Calculated properties

| formula | symmetry | case | method | remark | volume per atom [Å3/atom] | measured |
|---|---|---|---|---|---|---|
| Sc2InN3 | P-3m1 | under 8 GPa pressure | mBEEF | - | 11 | - |
| Be3Mg5S6Se2 | P3m1 | - | r²SCAN | - | 20 | - |
| Pb3Sn2S2Se3 | R3m | -0.5% biaxial strain in the (11-20) plane | r2SCAN+rVV10 | - | 27 | - |
| TaRhNi | P63/mmc | - | PET-OMat-S (machine-learned potential) | - | 14 | - |
| B3GaN4 | P3m1 | - | PBEsol | - | 7 | - |
| BSi2As | I-42d | under 1.5 GPa pressure | HSE06 | - | 16 | - |
| Hf4PdHg | P4/mmm | - | PBEsol | - | 20 | - |
| CsRbF2 | P4/mmm | - | r²SCAN | - | 22 | - |
| Sr2PdAgP2 | P-6m2 | - | PBEsol | - | 22 | - |
| Cu2ZnGeTeS3 | Cm | - | PBEsol | - | 20 | - |
| W2Ru2CN | Imm2 | - | PET-OMAD-S (machine-learned potential) | - | 12 | - |
| half-Heusler titanium cobalt antimonide | - | [110] axis strained uniaxially by -3% | r2SCAN-L | - | 17 | - |
| CuInSSe | I212121 | - | r²SCAN | - | 23 | - |
| Ag3CuS2 | R-3m | - | PET-OMat-S (machine-learned potential) | - | 25 | Ag3CuS2 (I41/amd): volume = 18.41 Å³/atom (diffraction) |
| RaInO6I | P312 | - | B3LYP | - | 17 | - |
| ordered PbGe0.5Sn0.5 | P3m1 | - | PET-OMAD-S (machine-learned potential) | - | 35 | - |
| CuSnAs2 | I-42d | - | HSE06 | - | 24 | - |
| LiNa2CuO2 | I4/mmm | - | AM05 | - | 14 | - |
| Ge3S3SeTe2 | P31m | - | vdW-DF3-opt1 | - | 22 | - |
| CsNbO3 | P4mm | - | PBEsol | - | 18 | CsNbO3 (P21/c): volume = 18.67 Å³/atom (diffraction) |
| La2Pd2PBiO2 | P4mm | - | SevenNet-0 (machine-learned potential) | doubtful: it relaxed to a cell whose proportions differ from the given one's by over 8% | 21 | - |
| YInSbAsO8 | I-4m2 | - | PBEsol | - | 13 | - |
| Mo3Ru | Pm-3n | - | HSE06 | - | 15 | - |
| CdZn2HgSeTe3 | Cm | +1% biaxial strain in the (001) plane | Stillinger-Weber (force field) | - | 30 | - |